First-principles data

Compound  Symmetry  Case  Theory  Remark  Result  observed
AgCu3Hf4Ge8  I-42m  -  PET-OMAD-S (machine-learned potential)  -  v_t (polycrystal) 2.510 km/s; Θ_D (elastic) 328.7 K  -
C2NH8Br  P21/m  Se_Br, on 1 of 4 sublattice sites  DFT-LDA  -  total spin magnetic moment of the cell 1 Bohr magnetons; maximum site-projected spin moment 0.769 Bohr magnetons  -
YAuCuIn  F-43m  -  PET-MAD-S 1.6 (machine-learned potential)  -  polycrystalline shear modulus in the Voigt-Reuss-Hill approximation 22.76 GPa; isotropic Young's modulus in the Voigt–Reuss–Hill (VRH) scheme 62.38 GPa; C11 98.40 GPa; C12 71.21 GPa; C44 32.14 GPa; ν_H 0.370  -
TaW2SnS8  Cm  -  r2SCAN+D3(BJ)  -  formation energy from the elements -0.8 eV/atom  -
SnOs2W  P4/mmm  -  GGA-PBEsol  -  calculated band-gap energy 0.0 eV  -
MoK3O3F3  R3  Cl_O, on 1 of 12 sublattice sites  HSE06 hybrid DFT  -  length of lattice vector a 6.265 Å; cell length c 15.76 Å; mean shortest interatomic distance from the doping site 2.453 Å; lattice volume change on a per-atom basis 3.118 %  -
Mg2Pd9In  P4/mmm  Al substituting for In, 1 in 4  HSE06 hybrid DFT  -  ΔE_sub -0.5 eV  -
AgPdPt2Sc4  R-3m  -  r2SCAN meta-GGA  -  DOS near E_F (about ±0.4 eV) 0.637 states/eV per atom  -
Cu4AgCa2As3  P-4m2  -  r2SCAN meta-GGA  -  length of lattice vector a 4.125 Å; cell length c 10.40 Å; ρ 6.260 g cm⁻³; mean nearest-neighbor separation 2.560 Å; mean Ag–neighbor distance (4 nearest neighbors) 2.530 Å  -
GaIn5Y6  Cmmm  (100) face, film 7.8 angstroms in thickness  r2SCAN meta-GGA  -  specific surface energy 1.0 J m⁻²  -
Ni2SeS3  P-3m1  sheet, 1 layer  r2SCAN+D3(BJ)  -  electron affinity 5.3 eV  -
α-PbO2-type SnO2  Pbcn  Si_O, on 1 of 16 sublattice sites  DD-r2SCANH  doubtful  calculated widest band gap in the vicinity of the Fermi level 2.137 eV  SnO2 (Pbcn): band gap = 3.74 eV (film, optical transmission)
Pd2GeO6  C2/m  freestanding sheet, 3 ML  HSE06+D3(BJ)  -  m_e* 0.96 m_e  -
Fe2Si  P-3m1  (11-20) face, film 7.8 angstroms in thickness  GGA-PBEsol  -  work function Φ 5.0 eV  -
RhKTe2  R3m  (11-20) face, film 8.2 angstroms in thickness  SevenNet-l3i5 (machine-learned potential)  -  specific surface energy 0.3 J m⁻²  -
SnMn  P6/mmm  (10-11) face, film 7.4 angstroms in thickness  GGA-PBEsol  -  specific surface energy 1.6 J m⁻²  -
AlNiCo2  R3m  (11-20) face, film 5.1 angstroms in thickness  r2SCAN meta-GGA  -  DOS near E_F (about ±0.2 eV) 0.772 states/eV per atom; spin polarization near the Fermi level -48.35 %; maximum site-projected spin moment 2.112 Bohr magnetons  -
La2RhSi3  P6/mmm  neutral N interstitial, 24-atom cell  HSE06 hybrid DFT  -  DOS near E_F (about ±0.4 eV) 0.312 states/eV per atom  -
SrMg4La  F-43m  neutral O interstitial, 24-atom cell, from the pure elements  GGA-PBEsol  -  defect formation enthalpy ΔH_f -4.8 eV  -
stannite-type ZnCu2GeSe4  -  -  HSEsol+SOC  -  calculated highest occupied to lowest unoccupied eigenvalue gap 0.821 eV  -
wolframite-type TaScO4  -  As_Sc, on 1 of 4 sublattice sites  r2SCAN meta-GGA  -  ΔE_sub 8.0 eV  -
Ni2Pt5CoFe8  C2/m  middle one of the dopant pairs  r2SCAN meta-GGA  -  minimum Co–Co separation 3.680 Å  -
GaInTe  -  film, in (11-20) orientation,, approximately 8 Å thick, with Y on the outermost In sites  optB88-vdW  -  calculated band-gap energy 0.0 eV  -
ordered Zr1.5Ti1.5TaSi4  Pm  neutral Vac_Ta (site 2 of 2), 32-atom cell, chemical potentials of the pure elements  GGA-PBEsol  -  defect formation enthalpy ΔH_f 2.4 eV  -